First-principles data

Task: estimate the HSE06 result for Th2NAsO (P3m1, #156) (ε_biax = +0.5% in the (0001) plane).
Answer: theoretical minimum direct band gap 1.765 eV

Task: estimate the vdW-DF-cx result for ordered In0.5Ga0.5S0.5Se0.5 (R3m, #160) (ε_biax = -1% in the (0001) plane).
Answer: theoretical minimum direct band gap 0.719 eV

Q: What does HSE06 give for BaMgC2O6 (R-3, #148)?
A: The theoretical minimum direct band gap is 6.414 eV, the reciprocal of the direction-averaged inverse hole effective mass is 2.401 m_e, the G_Hill is 32.88 GPa, the Young's modulus (Voigt–Reuss–Hill average) is 86.28 GPa, the elastic constant C11 is 186.7 GPa and the elastic constant C12 is 66.63 GPa.

Q: What does HSE06 give for ordered Ga0.4Al0.6N (Imm2, #44) (under an applied pressure of 20 GPa)?
A: The theoretical minimum direct band gap is 4.703 eV.
In experiments on Ga0.4Al0.6N (alloy, wurtzite, P63mc), the band gap is 4.72 eV (film, 295 K, optical transmission).

Task: estimate the rVV10 result for ordered Hf0.2Ti0.8S2 (C2/m, #12) (ε_biax = -0.8% in the (001) plane) (remark: doubtful: the gap is so narrow that the bands may be crossed or inverted).
Answer: theoretical minimum direct band gap 0.165 eV

Q: What does B3LYP give for ordered LiIn0.5Ga0.5Se2 (I-4, #82) (under an applied pressure of 1.5 GPa)?
A: The theoretical minimum direct band gap is 3.089 eV.

Task: estimate the GW (G0W0 from HSE06) result for MgB2GeN4 (I-42m).
Answer: theoretical minimum direct band gap 4.901 eV

Task: estimate the LDA result for YCuTe2 (yttrium copper telluride) (P2/m, #10) (remark: doubtful: the gap is so narrow that the bands may be crossed or inverted).
Answer: theoretical minimum direct band gap 0.538 eV

Task: estimate the HSE06+D3(BJ) result for Bi2S2Te (C2/m, #12) (uniaxial strain ∥ [100]: +1.5%, transverse dimensions constant).
Answer: theoretical minimum direct band gap 1.708 eV, strain energy 1.792 meV per atom and applied uniaxial stress (σ > 0 for tension) 1.369 GPa

Q: What does B3LYP give for ordered Mg0.5Zn0.5O (P-4m2, #115) (uniaxial strain ε = +1% along [001])?
A: The theoretical minimum direct band gap is 4.082 eV.
As measured, Mg0.5Zn0.5O (alloy, P63mc) has a band gap of 4.5 eV (film).

Q: What does SCAN+rVV10 give for 1T-platinum disulphide?
A: The theoretical minimum direct band gap is 1.308 eV.

Q: What does HSE06 give for half-Heusler ScRhTe (ε_biax = +0.75% in the (001) plane)?
A: The theoretical minimum direct band gap is 0.976 eV, the strain energy is 1.401 meV per atom and the mean in-plane stress σ_∥ (positive = tensile) is 1.460 GPa.